ordered Ga0.5Al0.5Sb (Pmn2_1) by GGA-PBEsol → mean atomic volume 28.8 A^3/atom
Zr3Hf2TiGe2P (Amm2) by mBEEF → mean atomic volume 18.3 A^3/atom
Mg4HfAg5 (P4/mmm) by MACE-MPA-0 (machine-learned potential) → mean atomic volume 18.7 A^3/atom
ordered Sr1.5Ca0.5PdNiAs4 (Cm) by GGA-PBEsol → mean atomic volume 20.3 A^3/atom
ordered SnS1.6Se0.4 (C2/m) by rVV10 → mean atomic volume 24.3 A^3/atom
ordered MgSn1.5Ge0.5O3 (Cm) by r²SCAN → mean atomic volume 16.5 A^3/atom
ZrSnS3Se (Pm) by r2SCAN+rVV10 → mean atomic volume 23.9 A^3/atom
vanadium (V) (Fd-3m) by PET-MAD-S 1.6 (machine-learned potential) → mean atomic volume 13.8 A^3/atom [experiment: V (Im-3m): volume = 13.86 Å³/atom (diffraction)]
BaEr2NiO5 (Immm) by SevenNet-0 (machine-learned potential) → mean atomic volume 13.7 A^3/atom [experiment: volume = 13.53 Å³/atom (diffraction)]
SrRhZn (P4/nmm) by GGA-PBEsol → mean atomic volume 22.9 A^3/atom
Sc2PdCu (P4/mmm) by PET-OMAD-S (machine-learned potential) → mean atomic volume 17.0 A^3/atom
Cd2OS (I-42d) by HSE → mean atomic volume 20.5 A^3/atom